Formula & Symmetry & System & experimental value & Functional & Remark & V/N [Å^3/atom] \\
\hline
Rb2CuCl4 & Cmce & - & volume 28.70 Å³/atom (diffraction) & revPBE & - & 33.5 \\
green phase BaTm2CuO5 & - & - & volume 13.28 Å³/atom (diffraction) & revPBE+D3 & - & 13.2 \\
CdTe & - & at the r2SCAN+rVV10 geometry & volume 34.01 Å³/atom (diffraction) & AFQMC & in a supercell of 8 atoms, carried to the infinite crystal by the RPA & 34.2 \\
Ba3Cr2O8 & R-3m & - & volume 15.68 Å³/atom (296 K, diffraction) & HSE06 & - & 15.7 \\
α-SnSe & - & - & SnSe (Fm-3m): volume 27.27 Å³/atom (diffraction) & vdW-DF3-opt2 & - & 27.0 \\
In6S7 & P21/m & - & volume 22.86 Å³/atom (diffraction) & r²SCAN & - & 23.5 \\
NaCl-type YbP & - & - & volume 21.39 Å³/atom (diffraction) & r²SCAN & - & 22.0 \\
Zn4Si2O7(OH)2·H2O & Imm2 & - & volume 11.46 Å³/atom (70 K, diffraction) & PBE+D3 & - & 11.7 \\
Dy2O3 & Ia-3 & - & volume 15.01 Å³/atom (diffraction) & r²SCAN & - & 14.9 \\
Tl3VS4 & I-43m & - & volume 26.41 Å³/atom (diffraction) & RPBE & - & 30.9 \\
cubic double perovskite Ba2YbTaO6 & - & - & volume 14.77 Å³/atom (diffraction) & HSE06+D3 & - & 14.4 \\
calcite-type FeBO3 & R-3c & - & volume 8.95 Å³/atom (diffraction) & revPBE+D3 & D3 may have made this false & 9.2 \\
dreyerite (BiVO4) & - & - & volume 14.63 Å³/atom (diffraction) & optB86b-vdW & - & 14.4 \\
BaCu2GeS4 & P3121 & - & BaCu2GeS4 (P31): volume 21.65 Å³/atom (diffraction) & LAK & - & 22.6 \\
EuIr2Si2 & I4/mmm & - & volume 16.78 Å³/atom (diffraction) & BEEF-vdW & - & 17.4 \\
antifluorite K2O & Fm-3m & - & volume 22.22 Å³/atom (diffraction) & RPBE & - & 24.4 \\